Calculated properties

When ZrCl3 (P-62m) is calculated with r2SCAN, of the electrons alone, the birefringence is 2.511 and the refractive index is 2.826. We ran r²SCAN on hexagonal ThBaF₆ (P6̄m2) and found that its electronic permittivity is 2.62, its lowest optical vibration at Γ is 46 cm⁻¹ and its highest vibration at Γ, with the longitudinal shift is 510 cm⁻¹. We ran r²SCAN on LiBO2 (P41212) and found that its net moment is 0.00 μB/atom. We ran r2SCAN, from the Fermi surface on C40 Al₂W and found that its mean plasma frequency is 2.69 eV. We ran r²SCAN on trigonal La₂CaSi₂Te₂ (P3̄m1) and found that its phonon-limited resistivity at 300 K is 53.7 μΩ cm. When Fe2VSi (Fm-3m) is calculated with r2SCAN, from the optical spectrum, the plasma energy of the free electrons is 3.83 eV. When triclinic Sn₂GaTlSe₆ (P1) is calculated with an optimally tuned hybrid (PBE-based, with a spin-orbit correction), the calculated excess of the least direct gap over the band gap, by the optimally tuned hybrid is 0.04 eV. When V2Re2OsSi (Cmmm) is calculated with r²SCAN, the volume is 13.4 Å³/atom. When trigonal AlInBi₂S₅ (P3m1) is calculated with optB86b-vdW, the calculated band gap is 0.57 eV. When tetragonal BeLiP (P4/nmm) is calculated with r²SCAN, the volume is 13.0 Å³/atom. As measured, BeLiP (P4/nmm) has a volume of 13.15 Å³/atom (diffraction). We ran r²SCAN on orthorhombic VBiSr₂O₆ (Cmc2₁) and found that its density-of-states mass of the electrons is 21.19 mₑ, its electron mass in the lightest direction is 6.18 mₑ, its electron mass in the heaviest direction is 35.92 mₑ, its electrons' distance to the next band at their edge is 0.04 eV, its density-of-states mass of the holes is 7.56 mₑ and its hole mass in the lightest direction is 1.81 mₑ. We ran r²SCAN on MgGa2Te4 (I-4) and found that its electronic permittivity is 7.74. When orthorhombic CoFe₄MnSi₂ (Pmm2) is calculated with r²SCAN, the volume is 11.1 Å³/atom. When alpha-LaC₂ is calculated with PBEsol, Reuss's bound at 300 K, the Reuss bulk modulus at 300 K by PBEsol is 94 GPa. Experiment gives it a bulk modulus of 76.3 GPa (tetragonal CaC2-type, 300 K, synchrotron powder XRD in diamond anvil cell). When Li21Nb3Ir2Te4 (P4/nmm) (no spin) is calculated with r²SCAN, the energy of formation is -0.53 eV/atom. When CsLiMnS2 (I-4m2) is calculated with r²SCAN, the largest atomic moment is 4.10 μB, the magnetisation is 0.00 T and the lead of parallel spins over the best other order is -128 meV per magnetic atom. When Na3NbO4 (Pmn21) is calculated with r²SCAN, the density is 2.99 g/cm³ and the cohesive energy is 5.02 eV/atom. Experiment gives Na3NbO4 (monoclinic, C2/m) a density of 3.84 g/cm³. When monoclinic WK₂O₄ (C2/m) is calculated with r²SCAN, the volume is 18.3 Å³/atom. Experiment gives WK2O4 (C2/m) a volume of 18.36 Å³/atom (diffraction). We ran HSE on β-Li2TiO3 (C2/c) and found that its electronic permittivity is 4.06, its lowest optical vibration at Γ is 74 cm⁻¹ and its highest vibration at Γ, with the longitudinal shift is 793 cm⁻¹. When ScHI2 (R3m) (temperature: 300, carriers: holes, doping: 19) is calculated with phonons at Γ and the response to a field (r2SCAN+D4), the static permittivity, as AMSET was given it is 10.1 and the polar phonon's effective energy is 42 meV. We ran linear response in PBEsol on Cu3ZrSe4 (P-43m) and found that its electron-phonon coupling λ is 0.38. We ran r²SCAN on rhombohedral VTi₂B₄C (R3̄m) and found that its density is 4.85 g/cm³, its energy above competing phases is 53 meV/atom, its cohesive energy is 6.74 eV/atom and its states at Fermi level is 0.29 per eV per atom. We ran r2SCAN with independent particles and HSE06's gap on ScSBr (P42/mmc) and found that its electronic permittivity by independent particles is 5.25, its spread of the onset of absorption between polarisations is 0.11 eV, its limiting solar efficiency of a film 500 nm thick is 2.6 % and its absorption coefficient at 589 nm is 0.00 per μm. We ran phonons alone in r2SCAN, at 300 K on hexagonal Zn₃Ni₂Ca (P6/mmm) and found that its mean free path of electrons at 300 K in r2SCAN is 9.5 nm. We ran GGA-PBEsol on tetragonal Zn₂PdNi (I4/mmm) and found that its volume is 12.7 Å³/atom. When orthorhombic YBC (Cmcm) is calculated with r²SCAN, the volume is 13.0 Å³/atom. We ran r2SCAN+rVV10 on KSr2Cl5 (I4/mcm) and found that its density is 3.04 g/cm³, its energy above competing phases is 46 meV/atom and its cohesive energy is 4.16 eV/atom. We ran r2SCAN+rVV10 on Cd2SbP2I (C2/c) and found that its volume is 27.1 Å³/atom. When rhombohedral ScAgS₂ (R3̄m) is calculated with HSE, the energy of formation is -1.38 eV/atom. When paraelectric SbSI is calculated with r2SCAN+rVV10 with independent particles and r2SCAN+rVV10's gap, at long wavelengths, the long-wave birefringence by independent particles is 0.697 and the long-wave refractive index by independent particles is 3.23. In the lab, SbSI (phase not stated) shows a refractive index of 2.7 (least principal value). We ran GGA-PBEsol on Hf3Zr3TcSb2 (P-62m) and found that its net moment is 0.00 μB/atom. When beta-InCl (Cmcm) (gap: HSE06, wavelength: 589, thickness: 500) is calculated with r2SCAN+rVV10 with independent particles and HSE06's gap, at long wavelengths, the long-wave refractive index by independent particles is 2.25 and the long-wave birefringence by independent particles is 0.094.